Calculations on the etch step (*O)3SnF + HF(g) + H2O(g) → (*O)2SnF2···*OH + H2O(g) (HF adding across the Sn-O back bond, with H2O as the proton's relay; Sn in place of the reacting Si atom) on α-cristobalite SiO2(101) surface with 4.9 single silanols/nm² (simulation cell of 1.63 nm²) with r²SCAN+rVV10 (remark: not checked against measurements) yield a co-adsorption energy of the two reactant molecules (negative if bound) of -1.84 eV, a ΔE_rxn with reactants and products at infinite separation of -0.90 eV, a reaction energy ΔE at the most favourable site found (isolated reactants to isolated products) of -0.99 eV, an adsorbed product complex energy with respect to the isolated reactants of -1.78 eV and a desorption energy E_des of the volatile product of 0.88 eV.
With r²SCAN+rVV10, we obtain for the reaction Hf(NMe2)4 → HfC8H24N4(H)* (in which the surface's O-H bond parts, with what it took from the surface in brackets; Hf(NMe2)4 = tetrakis(dimethylamido)hafnium) at a full inhibitor layer of CF3COOH (bound by CF3COOH + OH* → C2O2F3* + H2O; 4.2 per nm²) on amorphous HfO2 with 6.7 OH per nm² (1.19 nm² cell) (remark: not checked against measurements; a product has no bond to the surface, and might desorb; one patch of a glass that a learned potential made) an energy change of reaction from isolated reactants to adsorbed products of -1.18 eV.
With scalar-relativistic r²SCAN, we obtain for the isolated neutral Zn–Hg diatomic system (lowest-lying state found, unrestricted orbitals) a total spin squared ⟨S²⟩ at an interatomic distance of 0.35 Å of 2.02, a total spin squared ⟨S²⟩ at an interatomic distance of 0.4 Å of 2.03, a total spin squared ⟨S²⟩ at an interatomic distance of 0.45 Å of 2.02, a total spin squared ⟨S²⟩ at an interatomic distance of 0.5 Å of 2.01, a total spin squared ⟨S²⟩ at an interatomic distance of 0.6 Å of 2.01 and a total spin squared ⟨S²⟩ at an interatomic distance of 0.7 Å of 2.01.
Calculations on a Zn atom (bonded to 4 O at 1.92 to 2.08 Å) in amorphous indium zinc oxide with an atomic In:Zn ratio of 1:5 (defect-free, melt-quenched sample 2) with LAK on r²SCAN geometries (remark: such values missed their lab check; a learned potential made the glass) yield a ⁶⁷Zn quadrupolar coupling constant C_Q of 22.5 MHz.
With r²SCAN ΔSCF on HSE06 geometries, we obtain for a Zn atom (bonded to 4 O at 1.86 to 2.17 Å; 4.3 Å from the defect's centre; 1.3 Å into the amorphous InGaZnO4 from the interface) at an O vacancy with added H (charge +3; 1.2 Å into the amorphous InGaZnO4 from the interface) in a stack of a-SiO2/a-InGaZnO4 stack (remark: atoms' shifts narrowly missed their lab check; one small model of the interface; includes a wider rearrangement of the stack; atoms move off their sites; the passivant doesn't stay bonded at the defect) a defect-induced shift in the Zn 2p binding energy of the same atom of 1.12 eV.
In experiments on LaNi5P3 (Cmcm), a = 3.642, b = 11.716, c = 11.494 Å (diffraction, on the paper's own axes). Calculations on LaNi5P3 (lanthanum nickel phosphide) [Cmcm] (a < c < b) with r2SCAN meta-GGA yield an a of 3.616 Å, a lattice parameter b of 11.624 Å and a length of lattice vector c of 11.453 Å.
Calculations on a Ga atom (bonded to 4 O; to 5 O without the defect; 2.70 Å from the defect) at an O vacancy holding two H (charge +2; as one H on metal and a hydroxyl; the missing O was bonded to 1 Ga and 3 Zn; nearest metals Zn at 1.8 Å, Zn at 1.9 Å, Zn at 2.7 Å, Ga at 3.1 Å and In at 3.4 Å) in amorphous InGaZnO4 with r2SCAN meta-GGA (remark: not checked against measurements; a learned potential made the glass; without the cell's charged background, about 0.2 eV higher per unit of positive charge; with the core hole its sign may differ) yield an initial-state Ga 1s core-level shift (CLS) from the mean Ga binding energy in the defect-free film of 0.06 eV and an initial-state contribution to the Ga 1s binding energy shift, referenced to the same atom with no defect present of -0.04 eV.
Calculations on an ordered monolayer of the thiol C11H24OS (R-SH → RS* + ½ H2, R = 11-hydroxyundecyl) on bare Cu(100) with optB88-vdW on rev-vdW-DF2 geometries (remark: this kind of calculation missed its lab check; without the metal adatoms that real thiolates bind) yield an energetically most favorable coverage on a per-molecule basis (out of 3.94, 4.51 and 5.26) of 3.94 molecules/nm².
Calculations on a freestanding (100)-oriented Hf0.5Zr0.5O2 thin film 6 cation layers thick, cut from the ferroelectric orthorhombic Pca2_1 phase (polar axis [001], Hf planes alternating with Zr planes, NH-for-O substitution at a coverage of 2 per 26 Å² on each surface) with HSE06 on r²SCAN+rVV10 geometries (remark: not checked against measurements) yield a γ_surf (mean of both faces, relative to the crystal and free NH3 and H2O at 0 K) of 2.73 J/m², a relative energy ΔE with the bulk m-phase (P21/c) and isolated NH3 and H2O at 0 K as reference states of 791.1 meV per cation, a parent bulk phase energy with the monoclinic (P21/c) bulk set to zero of 66.5 meV per cation and a reaction energy relative to the bare film per O replaced by NH, with NH3 consumed and H2O released (negative if favorable) of 1.021 eV.
Calculations on Pd7P3 (palladium phosphide) [R-3] (crystal structure from r2SCAN) with r²SCAN + Boltzmann transport with a constant mean free path (remark: this method missed its lab check; the mean Hall coefficient's sign depends on the scattering that is assumed; the bands' parts of the mean Hall coefficient nearly cancel, so unequal scattering could change even its sign) yield a weak-field ordinary Hall coefficient at 295 K with the magnetic field along the a axis of 0.656 ×10⁻¹⁰ m³/C, an initial slope dρ_H/dB of the ordinary Hall resistivity at 295 K for B ∥ c (negative if electron-like) of 3.44 ×10⁻¹⁰ m³/C and a 295 K ordinary Hall coeff. (low field, avg. over directions, − for electrons, + for holes) of 1.58 ×10⁻¹⁰ m³/C.
With ωB97M-V/SMD//B3LYP-D4, we obtain for HF-induced Ge-H cleavage in GeH(GeH3)2-H (Ge cluster model, aqueous) (1 M etchant, +3 explicit H2O, direct reaction, no adduct formed) (remark: this method missed its lab check; ωB97M-V's barriers for Ge and SiGe are far above those from measured etch rates) a gas-phase electronic component of the free-energy barrier at 25 °C of 128.7 kJ/mol, a solvation contribution to the Gibbs free energy of activation (implicit solvent, 25 °C) of -27.6 kJ/mol, a ZPE correction to the activation free energy at 25 °C of -5.3 kJ/mol, a thermal enthalpy part of the Gibbs energy barrier at 25 °C of 1.5 kJ/mol and an entropic contribution (−TΔS‡) to the Gibbs free energy of activation at 25 °C of 48.1 kJ/mol.
Calculations on a surface Al atom (bonded to 2 F and O, and to C of the adsorbate; level with the adsorbate-free surface's top heavy atom) beside reacted InMe3 (split into C2H6In (on F) and CH3 (on Al)) on amorphous Al2O3 with 7.2 F atoms/nm² (θ = 0.90 nm⁻²) with PBEsol ΔSCF on r²SCAN+rVV10 geometries (remark: its lab check passed, but had no case like this; one small patch, and a learned potential made the glass; the surface is metastable, as it has a lower form; its calibration, in a metal, may not carry over; other products may be lower) yield a binding energy Eb of the aluminum 2p3/2 level with respect to the vacuum level of the surface without adsorbates (calibrated to one measured line) of 80.98 eV.
With r²SCAN-D4//ωB97X-D3(BJ), we obtain for the gas-phase dissociative ionization e⁻ + GeCl2(PMe3) → GeCl2⁺ + PMe3 + 2 e⁻ (remark: not checked against measurements) a thermochemical reaction threshold ΔE(0 K) of 11.21 eV.
With HSE06 hybrid DFT, we obtain for polar orthorhombic (Pca21) ZrO2 with Ta on 12.5% of the cation sites and N on 6.25% of the anion sites (σ = 0, single SQS configuration, Zr28Ta4O60N4) (remark: not checked against measurements) a bulk modulus (Voigt–Reuss–Hill average) of 212 GPa and a GH of 111 GPa.
Calculations on MoO2Cl2 adsorbed on a full inhibitor layer of 3-hexyne (bound by hexyne → C6H9* + ½ H2; 2.8 per nm²), less one molecule per cell, on TiN (100), bare (A = 1.78 nm² per cell) with transition-state theory on rev-vdW-DF2//r²SCAN+rVV10 (remark: not checked against measurements; its electronic state is in doubt; with estimated vibrations) yield an Arrhenius parameter Ea of molecular desorption at 400 °C of 3.48 eV, a log10[k_des,mol (s⁻¹)] at 250 °C of -14.4, a log10[k_des,mol (s⁻¹)] at 400 °C of -6.9 and a log10[k_des,mol (s⁻¹)] at 550 °C of -2.2.
With r²SCAN+rVV10, we obtain for the etch step (*Ge)3GeH + H2O(g) + NH3(g) → (*Ge)3Ge(OH) + H2(g) + NH3(g) (H2O replacing H, with NH3 as the proton's relay) on H-terminated Ge(111) (one H per surface Ge atom) (simulation cell of 1.25 nm²) a length of the newly formed Ge–O bond in the product of 1.81 Å.